DFT (r2SCAN) predicts that MnGeN2 (manganese germanium nitride) (No. 194) (keeping the CoGeN2 lattice) has a frequency of the lowest Γ-point optical mode (negative values denote imaginary frequencies) of 55.89 cm^-1. optB88-vdW predicts that CaBiS2Br (No. 12) has an electron effective mass of 0.37 m_0. GLLB-SC predicts that Cd2Mg2STe2Se (Amm2) has an electron effective mass of 0.19 m_0. PET-OMAD-S (machine-learned potential) gives Al6P3AsSb2 (No. 156) a frequency of the lowest Γ-point optical mode (negative values denote imaginary frequencies) of 37.39 cm^-1, a mean phonon thermal conductivity κph at a temperature of 300 K of 19.57 W/(m K), a lattice thermal conductivity perpendicular to the c axis at room temperature of 24.07 W/(m K), a lattice thermal conductivity in the c direction at room temperature of 10.55 W/(m K) and an average lattice thermal conductivity of the isotopically pure crystal at room temperature of 19.75 W/(m K). DFT (r2SCAN) predicts that Na2BiInSe4 (No. 10) has a computed Eg (direct) of 1.642 eV. SCAN gives scheelite-type rubidium pertechnetate a computed Eg of 3.84 eV. DFT-PBEsol gives Ag2SrGeCl6 (No. 146) a frequency of the lowest Γ-point optical mode (negative values denote imaginary frequencies) of 39.64 cm^-1, a one-third of the trace of the high-frequency dielectric tensor of 4.159, a long-wavelength refractive index n∞ averaged over polarisation directions of 2.039 and a birefringence n∥ − n⊥ relative to the optic axis of -0.029. HISS gives Ca2LaLu (No. 99) a D(E) averaged from about 0.2 eV below to about 0.2 eV above EF of 1.067 states/eV per atom and an avg. Fermi velocity vF of 1.349 10⁵ m/s. DFT-PBEsol gives InGa3Al2P6 (No. 25) a ΔHf of -0.41 eV/atom. DFT-PBEsol gives BePb3S4 (No. 121) a volume per atom of 28.0 Å^3/atom. DFT-PBEsol gives CsRhSe2 (No. 164) (remark: doubtful) an ε(0) of 15.1. DFT (r2SCAN) gives Sc3InN4 (I4/mmm) (-2% uniaxial strain along [001]) a mean transverse strain ε_trans of 0.542 %. DFT-PBEsol predicts that BaCaCd2Ag2 (No. 164) has a room-temperature resistivity of 23.1 uOhm cm. SevenNet-l3i5 (machine-learned potential) predicts that HfCuPtPd (No. 47) has a ΔHf of -0.74 eV/atom. DFT (r2SCAN) predicts that Si2SnGe (No. 9) (+2% axial strain in the [001] direction) has a strain-induced change in total energy of 3.835 meV per atom and a uniaxial stress (tension positive) of 2.560 GPa. hybrid DFT (HSE06) gives MoMnFeAl (No. 99) ((100) plane strained biaxially by +3.6%) a D(E) averaged from about 0.2 eV below to about 0.2 eV above EF of 0.197 states/eV per atom, an avg. Fermi velocity vF of 4.293 10⁵ m/s, a strain-induced change in total energy of 45.44 meV per atom and an average in-plane stress (σxx + σyy)/2 (tensile > 0) of 15.34 GPa. DFT-PBEsol gives Al3PBiSb (P3m1) (remark: without LO-TO splitting) a maximum zone-center phonon frequency (no LO-TO splitting) of 418 cm^-1. DFT-PBEsol gives cadmium silicon phosphide chalcopyrite ((100) plane strained biaxially by +2%) a volume per atom of 21.3 Å^3/atom. vdW-DF2 gives LiAgAl2S4 (No. 121) a volume per atom of 21.7 Å^3/atom. PET-MAD-S 1.6 (machine-learned potential) predicts that BaO (barium oxide) (No. 136) has a volume per atom of 26.4 Å^3/atom. HSE12 predicts that post-perovskite magnesium metagermanate ((100) plane strained biaxially by -1%) has a computed Eg of 5.41 eV. Experimentally, unstrained MgGeO3 (Pbca) has an optical gap of 5.68 eV (polycrystal, 295 K, diffuse reflectance). DFT (r2SCAN) predicts that SrIn4Bi2 (No. 12) (remark: without LO-TO splitting) has a maximum zone-center phonon frequency (no LO-TO splitting) of 133 cm^-1. rVV10 predicts that GeBi2S4 (No. 166) (pressure: 1.5 GPa) has a computed Eg of 0.52 eV. DFT (r2SCAN) gives Ni4Zn3Al (No. 139) a ΔHf of -0.36 eV/atom. LDA+U gives KFeO3 (R3) an electron effective mass of 3.25 m_0. DFT-PBEsol gives Na2BiOF5 (No. 107) a frequency of the lowest Γ-point optical mode (negative values denote imaginary frequencies) of -97.13 cm^-1, a one-third of the trace of the high-frequency dielectric tensor of 2.233 and a long-wavelength refractive index n∞ averaged over polarisation directions of 1.494. SevenNet-l3i5 (machine-learned potential) gives BaSrScSbO6 (Cm) (remark: doubtful: the cell and its end members may not have kept one structure) an enthalpy of mixing ΔH_mix from the C2/m end members Sr2ScSbO6 and Ba2ScSbO6 of 11.30 meV per atom. rVV10 predicts that IBr3 (No. 2) (pressure: 2 GPa) (remark: without LO-TO splitting) has a maximum zone-center phonon frequency (no LO-TO splitting) of 207 cm^-1. DFT (r2SCAN) gives Ga3AlN3Sb (No. 8) (remark: without LO-TO splitting) a maximum zone-center phonon frequency (no LO-TO splitting) of 604 cm^-1. BLYP predicts that CsLiAg2Br4 (No. 23) has an orientationally averaged effective hole mass (harmonic average) of 0.919 m_0 and a maximum zone-centre phonon frequency ω_max of the modelled cell of 284.7 cm^-1. r2SCAN+SOC gives SrPb5S6 (No. 12) an electron effective mass of 0.20 m_0. hybrid DFT (HSE06) predicts that ZrTiN2O (No. 12) has a computed Eg of 1.56 eV.